First-principles data

[LDA] HfWSi [P3m1]: in-plane ρ0 × λ (⊥ c) = 14.74 10⁻¹⁶ Ω m², product of resistivity and electron mean free path along the c direction = 32.59 10⁻¹⁶ Ω m²
[r2SCAN] MoGeSi [P4/nmm]: in-plane ρ0 × λ (⊥ c) = 69.17 10⁻¹⁶ Ω m², product of resistivity and electron mean free path along the c direction = 53.27 10⁻¹⁶ Ω m², isotropic Poisson ratio (VRH) = 0.162, isotropic aggregate VP = 7.394 km/s, polycrystalline transverse sound velocity = 4.697 km/s, Debye temperature ΘD from the average sound velocity = 634.9 K
[PBEsol] CNbTa [P3m1, #156]: in-plane ρ0 × λ (⊥ c) = 28.35 10⁻¹⁶ Ω m², product of resistivity and electron mean free path along the c direction = 24.47 10⁻¹⁶ Ω m², isotropic Poisson ratio (VRH) = 0.288, isotropic aggregate VP = 6.041 km/s, polycrystalline transverse sound velocity = 3.298 km/s, Debye temperature ΘD from the average sound velocity = 457.5 K
[PBEsol] rock-salt TaC [Fm-3m], +0.5% biaxial strain in the (001) plane: in-plane ρ0 × λ (⊥ c) = 6.928 10⁻¹⁶ Ω m², product of resistivity and electron mean free path along the c direction = 7.007 10⁻¹⁶ Ω m², strain energy per atom = 1.520 meV/atom, direction-averaged in-plane stress σip (positive for tension) = 4.379 GPa
[PBEsol] HfRuPtSi2 [I-4m2]: in-plane ρ0 × λ (⊥ c) = 16.22 10⁻¹⁶ Ω m², product of resistivity and electron mean free path along the c direction = 9.503 10⁻¹⁶ Ω m², isotropic Poisson ratio (VRH) = 0.309, isotropic aggregate VP = 5.404 km/s, polycrystalline transverse sound velocity = 2.839 km/s, Debye temperature ΘD from the average sound velocity = 381.4 K
[r2SCAN] MoSiC2 [R3m]: in-plane ρ0 × λ (⊥ c) = 15.40 10⁻¹⁶ Ω m², product of resistivity and electron mean free path along the c direction = 55.62 10⁻¹⁶ Ω m²
[r2SCAN] ε-titanium dihydride, under 5 GPa: in-plane ρ0 × λ (⊥ c) = 16.43 10⁻¹⁶ Ω m², product of resistivity and electron mean free path along the c direction = 14.79 10⁻¹⁶ Ω m²
[PBE] CsCl-type AgSc, [001] axis strained uniaxially by +2%: in-plane ρ0 × λ (⊥ c) = 10.91 10⁻¹⁶ Ω m², product of resistivity and electron mean free path along the c direction = 10.16 10⁻¹⁶ Ω m², strain energy per atom = 0.396 meV/atom, σ_uniaxial (tensile > 0) = 0.581 GPa
[PBEsol] AlC₂Mo [P6̄m2, #187], at the lattice parameters of AlNbC₂: in-plane ρ0 × λ (⊥ c) = 16.72 10⁻¹⁶ Ω m², product of resistivity and electron mean free path along the c direction = 8.290 10⁻¹⁶ Ω m²
[PBE] niobium(IV) carbide [P6̄m2, #187], at the lattice parameters of WC: in-plane ρ0 × λ (⊥ c) = 6.508 10⁻¹⁶ Ω m², product of resistivity and electron mean free path along the c direction = 7.087 10⁻¹⁶ Ω m²
[r2SCAN] L12 Pt3Sn [Pm-3m], +2% biaxial strain in the (001) plane: in-plane ρ0 × λ (⊥ c) = 37.50 10⁻¹⁶ Ω m², product of resistivity and electron mean free path along the c direction = 28.23 10⁻¹⁶ Ω m², strain energy per atom = 9.088 meV/atom, direction-averaged in-plane stress σip (positive for tension) = 4.278 GPa
[PBEsol] TiAgCuRu [P4mm], on the lattice of TiAgCuAl: in-plane ρ0 × λ (⊥ c) = 7.508 10⁻¹⁶ Ω m², product of resistivity and electron mean free path along the c direction = 17.70 10⁻¹⁶ Ω m²
[PBEsol] aluminium [Fm3̄m, #225], [001] axis strained uniaxially by -2%: in-plane ρ0 × λ (⊥ c) = 5.008 10⁻¹⁶ Ω m², product of resistivity and electron mean free path along the c direction = 5.205 10⁻¹⁶ Ω m², σ_uniaxial (tensile > 0) = -2.228 GPa
[optB88-vdW] Cu₂Pt [P3̄m1, #164]: in-plane ρ0 × λ (⊥ c) = 7.294 10⁻¹⁶ Ω m², product of resistivity and electron mean free path along the c direction = 11.69 10⁻¹⁶ Ω m²
[r2SCAN] SiY₂ [R3̄m, #166]: in-plane ρ0 × λ (⊥ c) = 24.64 10⁻¹⁶ Ω m², product of resistivity and electron mean free path along the c direction = 26.52 10⁻¹⁶ Ω m²
[PBEsol] hcp rhenium, (0001) in-plane biaxial strain of +2.4%: in-plane ρ0 × λ (⊥ c) = 6.753 10⁻¹⁶ Ω m², product of resistivity and electron mean free path along the c direction = 4.777 10⁻¹⁶ Ω m², strain energy per atom = 36.52 meV/atom, direction-averaged in-plane stress σip (positive for tension) = 15.93 GPa
[PBEsol] alpha-nickel monosulfide: in-plane ρ0 × λ (⊥ c) = 14.10 10⁻¹⁶ Ω m², product of resistivity and electron mean free path along the c direction = 6.639 10⁻¹⁶ Ω m², isotropic Poisson ratio (VRH) = 0.432, isotropic aggregate VP = 5.679 km/s, polycrystalline transverse sound velocity = 1.962 km/s, Debye temperature ΘD from the average sound velocity = 284.4 K [observed: Debye temperature 373 K (calorimetric, low-temperature heat capacity)]
[PBE] hcp Cd [P63/mmc], +1.6% uniaxial strain along [0001], other dimensions held: in-plane ρ0 × λ (⊥ c) = 12.12 10⁻¹⁶ Ω m², product of resistivity and electron mean free path along the c direction = 12.61 10⁻¹⁶ Ω m²
[PBEsol] kotulskite (PdTe) [P63/mmc], -3.6% uniaxial strain along [0001], other dimensions held: in-plane ρ0 × λ (⊥ c) = 10.86 10⁻¹⁶ Ω m², product of resistivity and electron mean free path along the c direction = 6.669 10⁻¹⁶ Ω m², strain energy per atom = 16.20 meV/atom, σ_uniaxial (tensile > 0) = -7.202 GPa
[PBE] wolfram [Im3̄m, #229], (111) in-plane biaxial strain of -2%: in-plane ρ0 × λ (⊥ c) = 7.627 10⁻¹⁶ Ω m², product of resistivity and electron mean free path along the c direction = 7.541 10⁻¹⁶ Ω m²
[PBEsol] AgAl₃Co [P3m1, #156]: in-plane ρ0 × λ (⊥ c) = 13.74 10⁻¹⁶ Ω m², product of resistivity and electron mean free path along the c direction = 27.33 10⁻¹⁶ Ω m², isotropic Poisson ratio (VRH) = 0.256, isotropic aggregate VP = 6.402 km/s, polycrystalline transverse sound velocity = 3.668 km/s, Debye temperature ΘD from the average sound velocity = 490.7 K
[r2SCAN] beryllium [P6₃/mmc, #194]: in-plane ρ0 × λ (⊥ c) = 17.38 10⁻¹⁶ Ω m², product of resistivity and electron mean free path along the c direction = 26.20 10⁻¹⁶ Ω m², isotropic Poisson ratio (VRH) = 0.039, isotropic aggregate VP = 13.53 km/s, polycrystalline transverse sound velocity = 9.375 km/s, Debye temperature ΘD from the average sound velocity = 1524 K [observed: Poisson's ratio 0.08 (I-70-A optical grade), longitudinal speed of sound 13.28 km/s (298 K, isotropic medium value), transverse speed of sound 8880 m/s (293 K), Debye temperature 1000 K (hcp, moderate-temperature value)]
[PBEsol] VWSi4 [P4/mmm]: in-plane ρ0 × λ (⊥ c) = 15.71 10⁻¹⁶ Ω m², product of resistivity and electron mean free path along the c direction = 30.94 10⁻¹⁶ Ω m², isotropic Poisson ratio (VRH) = 0.171, isotropic aggregate VP = 7.725 km/s, polycrystalline transverse sound velocity = 4.867 km/s, Debye temperature ΘD from the average sound velocity = 679.4 K
[PBEsol] C₂HfW [P3̄m1, #164], at the lattice parameters of HfTaC₂: in-plane ρ0 × λ (⊥ c) = 15.14 10⁻¹⁶ Ω m², product of resistivity and electron mean free path along the c direction = 13.51 10⁻¹⁶ Ω m²